{"formula": "Ni4 Si1", "sg": "I4/m, tetragonal", "xc": "r2SCAN meta-GGA", "average vacancy-set energy [eV]": 1.16}
{"formula": "(11-20) Al1 Sb1 surface", "sg": "P6_3mc, hexagonal", "xc": "r2SCAN meta-GGA", "γ_surf [J/m²]": 0.6}
{"formula": "O2 Se1", "sg": "Ama2, orthorhombic", "xc": "r2SCAN+rVV10", "self-trapping energy E_ST of a hole [eV]": 0.51, "depth of the in-gap state of the self-trapped hole [eV]": 1.61}
{"formula": "Li8NiMn3O12", "sg": "P2", "case": "neutral O vacancy, O-rich", "xc": "r2SCAN+rVV10", "defect formation enthalpy ΔH_f [eV]": 2.9}
{"formula": "Be2 Cu1 Pt1", "sg": "Fm-3m, cubic", "xc": "r2SCAN meta-GGA", "enthalpy of formation [eV atom⁻¹]": -0.5}
{"formula": "wolframite-type MgMoO4", "sg": "P2/c", "xc": "r2SCAN+rVV10", "net spin moment [μB per atom]": 0.0}
{"formula": "PtTl", "sg": "P6/mmm", "xc": "r2SCAN+rVV10", "cell volume per atom [Å^3/atom]": 22}
{"formula": "InTe", "sg": "R-3m", "xc": "HSE06 hybrid DFT", "calculated smallest direct gap [eV]": 0.96, "calculated energy gap including spin-orbit interaction [eV]": 0.84, "observed": "InTe (I4/mcm): band gap = 0.22 eV (polycrystal, optical absorption); InTe (tetragonal TlSe-type, I4/mcm): band gap = 0.4 eV (77 K, scanning tunnelling spectroscopy)"}